r2SCAN meta-GGA run on HfGaAl2 [I4/mmm], neutral Ga-on-Al antisite, 36-atom cell finished: average outward breathing displacement of the defect's nearest neighbours = 0.007 Å, displacement d_max of the most displaced host atom = 0.050 Å
BLYP run on ZnCu₄Sr₂Si₃ [C222, no. 21], Ge_Si center (4-fold site), 1 in 9 (remark: doubtful: it includes the strain energy of another functional's geometry) finished: ΔE_sub = -0.16 eV
r2SCAN meta-GGA run on HfB2, (10-11) film, about 15 Å thick, with V for the outermost Hf finished: electronic DOS in a window of about ±0.2 eV centered on the Fermi energy = 0.200 states/eV per atom
DFT (PBEsol) run on ZnAu₂PtSc₄ (11-20) [R-3m, no. 166], 7.0 Å film finished: surface energy = 1.34 J m-2
MACE-MPA-0 (machine-learned potential) run on Zr4GaAl [P4/mcc], neutral Ga vacancy, 24-atom cell, from the pure elements finished: formation energy = 2.63 eV
r2SCAN meta-GGA run on ordered In₀.₅Ga₀.₅P (11-20) [P3m1, no. 156], 8.0 Å film finished: electron affinity (EA) = 3.68 eV
r2SCAN+rVV10 run on rock-salt chromium(III) nitride (001) [Fm-3m, no. 225], 6.1 Å film (remark: not the ground state; doubtful: it includes the strain energy of another functional's geometry) finished: surface energy = 1.91 J m-2
BEEF-vdW run on Zn₄CdSeTe₄ (100) [Imm2, no. 44], 8.6 Å film finished: theoretical minimum direct energy gap = 1.659 eV
LAK run on MAX-phase AlTi₂N finished: electronic DOS in a window of about ±0.4 eV centered on the Fermi energy = 0.421 states/eV per atom
HSE06 hybrid DFT run on InAgAu [P3m1, no. 156], V_Au⁰ center (site 4 of 4), 48-atom cell, from the pure elements (remark: doubtful: it includes the strain energy of another functional's geometry) finished: formation energy = 0.43 eV
DFT (PBEsol) run on SnMn₂MgO₆ [R3, no. 146], Cl_O center (site 1 of 2), 1 in 24 finished: net spin magnetic moment per cell = 33 μB, maximum local spin moment = 3.801 μB
AM05 run on GaSr₄Si₃ [Pmm2, no. 25], Ge_Si center (site 1 of 3), 1 in 12 (remark: doubtful: it includes the strain energy of another functional's geometry) finished: ΔE_sub = -0.29 eV
r2SCAN+D3(BJ) run on PdIn2 [I4/mcm] finished: atomic volume = 20.1 Å³ per atom
DFT (PBEsol) run on Y2ScNiZn2 [P2/m] finished: theoretical VBM–CBM gap = 0.00 eV
DFT-LDA run on SnPdU [P6₃/mmc, no. 194], V_Pd⁰ center, 36-atom cell finished: electronic DOS in a window of about ±0.4 eV centered on the Fermi energy = 1.705 states/eV per atom, spin polarization P close to the Fermi level = 45.73 %, net spin magnetic moment per cell = 30.48 μB, maximum local spin moment = 1.998 μB
PBEsol+SOC run on In3Al3NP5 [P3m1], Fe substituting for Al (site 1 of 3), 1 in 9 (remark: doubtful: the moment doesn't fit the electron count, so bands are partly filled on this k-mesh) finished: net spin magnetic moment per cell = 4.738 μB, maximum local spin moment = 3.287 μB, maximum absolute site-resolved orbital moment m_orb = 0.058 μB
rVV10 run on AgP2VS6 [P2/c] (remark: not the ground state) finished: a-axis length = 6.713 Å, cell parameter along the b axis = 10.85 Å, cell length c = 5.927 Å, D_calc = 3.302 g/cm³, ⟨d_NN⟩ = 2.154 Å, angle between the a and c axes of the conventional cell = 105.8 degrees [experimental value: a = 6.755, b = 10.684, c = 5.921 Å (diffraction, on the paper's own axes)]
HSE06 hybrid DFT run on CaPt4Ge2 [P42/mnm], (001) surface, 5.9 Å film finished: theoretical VBM–CBM gap = 0.00 eV
DD-r2SCANH run on GeO2 [I-4], Al substituting for Ge, 1 in 12 (remark: doubtful) finished: theoretical widest DOS gap near the Fermi level E_F = 4.665 eV [experimental value: undoped GeO2 (amorphous): optical gap = 5.63 eV]
TASK run on CuAgO₂ (010) [P2₁/c, no. 14], 9.8 Å film finished: WF = 5.44 eV
DFT (PBEsol) run on In₄ZnPd (101) [P4/mmm, no. 123], 7.4 Å film finished: WF = 4.08 eV
DFT (PBEsol) run on Bi₂Ba₄O [P2₁/m, no. 11], Hᵢ⁰ center, 28-atom cell (remark: doubtful) finished: net spin magnetic moment per cell = 0.121 μB, maximum local spin moment = 0.023 μB
r2SCAN meta-GGA run on V₁₂GeAs₃ [Fm-3, no. 202] finished: electronic DOS in a window of about ±0.4 eV centered on the Fermi energy = 0.868 states/eV per atom, energy relative to the composition-weighted average of V₃Ge and V₃As in their Pm-3n forms = -4.124 meV/atom
DFT (PBEsol) run on ZnAu₈Hf₂ (010) [Immm, no. 71], 9.8 Å film finished: WF = 4.92 eV
PET-MAD-S 1.6 (machine-learned potential) run on SnMg₃Se₄ [I-42m, no. 121] finished: atomic volume = 29.0 Å³ per atom
HSE06 hybrid DFT run on WTaN (100) [P4/nmm, no. 129], 4.6 Å film finished: WF = 4.18 eV
r2SCAN meta-GGA run on Ag₈Ca₃ [Im-3m, no. 229], In_Ag center (6-fold site), 1 in 32 finished: ΔE_sub = -0.34 eV
HSE06 hybrid DFT run on TlLi₂ICl₂ [I-42m, no. 121] finished: D_calc = 4.195 g/cm³, ⟨d_NN⟩ = 2.620 Å, a-axis length = 5.815 Å, cell length c = 19.48 Å, avg. distance from I to its 2 NNs = 2.829 Å, avg. distance from Cl to its 2 NNs = 2.371 Å
N12 run on Ir₂VTe₄Se₂ [Cm, no. 8] finished: net magnetization = 0.16 μB/atom
PET-OMAD-S (machine-learned potential) run on LiAg2PSe4 [I-42m] finished: atomic volume = 24.0 Å³ per atom
MACE-MPA-0 (machine-learned potential) run on Ru₁₀CrV [P1, no. 1] finished: atomic volume = 13.8 Å³ per atom
MVS run on Pt₂W (001) [Cmcm, no. 63], 4.5 Å film finished: electronic DOS in a window of about ±0.2 eV centered on the Fermi energy = 0.728 states/eV per atom